DFT results

SiO₂ [No. 141], at 1.5 GPa / GGA-PBE / average volume per atom: 9 Å³/atom; vs observed: SiO2 (P3121) at ambient pressure: volume 12.58 Å³/atom (diffraction)
TiMnCo [Imma] / GGA-PBEsol / average volume per atom: 12 Å³/atom
Mn₈LiO₁₃ [No. 148] / PBE+U / average volume per atom: 11 Å³/atom
Zn₃NiRbF₉ [No. 188] / PBE+U / average volume per atom: 18 Å³/atom
NiPtFe₂ [No. 47], +3% biaxial strain in the (001) plane / SevenNet-0 (machine-learned potential) / average volume per atom: 13 Å³/atom
MnTl₂KF₆ [No. 2] / PBE+U / average volume per atom: 19 Å³/atom
W2S3Te [P3m1] / PBE+D3(BJ) / average volume per atom: 19 Å³/atom
AlBNAs [P3m1] / rev-vdW-DF2 / average volume per atom: 14 Å³/atom
Pb2HfTiO6 [P4mm] / GGA-PBEsol / average volume per atom: 13 Å³/atom
SnSi4C5 [P3m1] / PET-OMat-S (machine-learned potential) / average volume per atom: 12 Å³/atom
PdTaGe [No. 129] / PET-OMAD-S (machine-learned potential) / average volume per atom: 16 Å³/atom
MnAu₄O₄ [No. 121] / MACE-MPA-0 (machine-learned potential) / average volume per atom: 16 Å³/atom
ReMoW₂S₈ [No. 187] / rev-vdW-DF2 / average volume per atom: 18 Å³/atom
TiZrHf₂O₈ [No. 6], +1.5% biaxial strain in the (001) plane / GGA-PBEsol / average volume per atom: 11 Å³/atom
BAlSb₂ [No. 115] / GGA-PBE / average volume per atom: 24 Å³/atom
cubic BAs [F-43m] / GFN1-xTB (tight binding) / average volume per atom: 13 Å³/atom; vs observed: volume 13.63 Å³/atom (diffraction)
cubic Laves phase Pd₂Ca / GGA-PBEsol / average volume per atom: 18 Å³/atom
La4P2Te3 [P-6m2] / MACE-MPA-0 (machine-learned potential) / average volume per atom: 35 Å³/atom
Ni₃Co₃FeMn [No. 99], +0.75% biaxial strain in the (001) plane / SevenNet-l3i5 (machine-learned potential) / average volume per atom: 11 Å³/atom
AuInB₂C₂ [No. 164] / r2SCAN+rVV10 (remark: doubtful: it relaxed to a cell whose proportions differ from the given one's by over 8%) / average volume per atom: 11 Å³/atom
NbRhCo2 [P4/mmm] / GGA-PBEsol / average volume per atom: 12 Å³/atom
AgLiO [P4/mmm] / SevenNet-0 (machine-learned potential) / average volume per atom: 12 Å³/atom
Heusler TiFe2Sn [Fm-3m] / PET-OMat-S+D3(BJ) (machine-learned potential) / average volume per atom: 13 Å³/atom; vs observed: volume 13.96 Å³/atom (diffraction)
MoNb2N3 [P4/mmm] / PET-OMat-S (machine-learned potential) / average volume per atom: 11 Å³/atom
SnSi7 [P-43m] / r²SCAN / average volume per atom: 22 Å³/atom
ordered Hf₀.₅Zr₀.₅N [No. 5] / GGA-PBEsol / average volume per atom: 12 Å³/atom
wurtzite CdTe / LDA / average volume per atom: 33 Å³/atom; vs observed: CdTe (F-43m): volume 34.01 Å³/atom (diffraction)
CoNi3Si8 [Cmmm] / GGA-PBEsol / average volume per atom: 13 Å³/atom
ordered Mg₀.₅Zn₀.₅O [No. 156], -1.5% biaxial strain in the (0001) plane / vdW-DF-C09 / average volume per atom: 12 Å³/atom
LaCuAsCl [R3m] / GGA-PBE / average volume per atom: 34 Å³/atom
alpha-AlLi₃H₆, +1% uniaxial strain along [0001] / GGA-PBEsol / average volume per atom: 9 Å³/atom; vs observed: unstrained AlLi3H6 (R-3): volume 8.94 Å³/atom (diffraction)
ReWTaP₃ [No. 8] / PET-OMAD-S (machine-learned potential) / average volume per atom: 14 Å³/atom